DFT results

At the DFT-HSE06 level, zero-dimensional perovskite Cs4PbBr6 (R-3c) (on the r2SCAN+rVV10 structure) shows a computed bandgap energy of 4.72 eV. When it is measured, the optical gap is 3.6 eV (powder, 295 K, diffuse reflectance).

According to G0W0 from PBE, orthorhombic CsSmCdSe3 (#63) (after r2SCAN+rVV10 structural relaxation) (remark: 4f levels left out) has a computed E_g^dir of 3.34 eV. In the lab, CsSmCdSe3 (Cmcm) shows a band gap of 2.47 eV (single crystal, (010) face).

At the revPBE level, tetragonal FeTe (#129) shows an E_form of -0.10 eV per atom.

At the B3LYP level, NaCl shows a lattice constant a of 5.696 Å. In experiments on it, a = 5.63 Å (X-ray diffraction).

At the DFT-r2SCAN level, beta-Ga2O3 (C2/m) (on the r2SCAN+D4 structure) (remark: of the electrons alone, at long wavelengths) shows a refractive index (RI) of 1.94 and a refractive index anisotropy (Δn) of 0.0321. Experiment gives it a refractive index of 1.93.

At the revPBE level, hexagonal EuIn2As2 (#194) shows an E_form of -0.59 eV per atom.

According to AM05, orthorhombic LaNi (#63) has an E_form of -0.27 eV per atom. When LaNi (Cmcm) is measured, the formation enthalpy is -49.6 kJ/mol, or -0.257 eV/atom (CrB type).

According to r²SCAN+rVV10, tetragonal Cr5Ge3 (#140) has a cohesive energy E_coh of 3.89 eV per atom.

At the revPBE level, gamma-CuI (remark: of the electrons alone, at long wavelengths) shows a refractive index (RI) of 2.47 and a refractive index anisotropy (Δn) of 0.000. In the lab, it shows a refractive index of 2.346 (at 589.3 nm).

At the r²SCAN+D4 level, CsPbI2Br (Pnma) shows a computed bandgap energy of 2.17 eV.

At the G0W0 from r²SCAN, plus r²SCAN's shift by spin-orbit coupling level, orthorhombic BiO(IO3) (#29) (after r2SCAN+rVV10 structural relaxation) shows a computed E_g^dir of 3.88 eV.

According to vdW-DF2, Be3Al2Si6O18 (P6/mcc) has a lattice constant a of 9.376 Å and a cell length c of 9.299 Å. As measured, it has a = 9.23, c = 9.19 Å (beryl).

According to HSE06+D3, IrSb3 (Im-3) has a computed E_g^dir of 0.93 eV.

According to r²SCANh, rock-salt NaBr (Fm-3m) has an E_form of -1.83 eV per atom. Measurements on NaBr (Fm-3m) find a formation enthalpy of -361.4 kJ/mol (B1, 298 K).

According to r²SCAN+D4, hexagonal Nd3Ni13B2 (#191) (remark: in its own antiferromagnetic order; 4f moments left out) has a magnetic moment per atom of 0.00 μB/atom. When Nd3Ni13B2 (phase not stated) is measured, the saturation moment per atom is 0.381 μB (4.2 K, at 9 T).

At the LAK level, A15 Nb3Pb shows an atomic volume of 20.1 Å³ per atom. Experiment gives it a volume of 18.30 Å³/atom (diffraction).